Calculated properties

Na₂CuPS₄ (I4̄2m, no. 121) / MACE-MPA-0 (machine-learned potential) / volume per atom 22.4 Å³/atom
Sm₂CN₂O₂ (P3̄m1, no. 164) / OFR2 / net magnetization 1.43 μB/atom
delafossite CuScO2 (R-3m) / GW (G0W0@PBE) / calculated band gap E_g 3.46 eV; vs measured: optical gap = 3.88 eV (3-layer polytype, powder, UV-vis absorption spectra)
ordered Cs₀.₅Rb₁.₅Cd₂OS₂ (P1, no. 1) / PBEsol / volume per atom 25.3 Å³/atom
C₇H₇NO₃Se (P1̄, no. 2) / N12 (remark: doubtful) / electron band mass 3.56 m₀
Be₂ZnSe₂Te (I4̄m2, no. 119) / SevenNet-0 (machine-learned potential) / formation energy -0.62 eV atom⁻¹
CoTi₃Cu₄ intermetallic (P4mm, no. 99) / MACE-MPA-0 (machine-learned potential) / bulk modulus K 128 GPa
tungsten niobium chromium nitride WNb₂Cr₂N₅ (Imm2, no. 44) / PBEsol / volume per atom 9.6 Å³/atom
Sn₂GeSeTe₂ (P3m1, no. 156), -1% biaxial strain in the (0001) plane / r²SCAN / volume per atom 29.5 Å³/atom
Be2Zn3Se2Te3 (R3m) / r²SCAN / calculated band gap E_g 1.66 eV
C8H10N2 (P21/c), at 6 GPa / HSE06+D3(BJ) / calculated band gap E_g 6.99 eV
Yb3InC (Pm-3m), -1.5% uniaxial strain along [111] / CHGNet 0.3.0 (machine-learned potential) / E(ε) − E(0) 0.750 meV atom⁻¹ / uniaxial stress σ (positive in tension) -0.604 GPa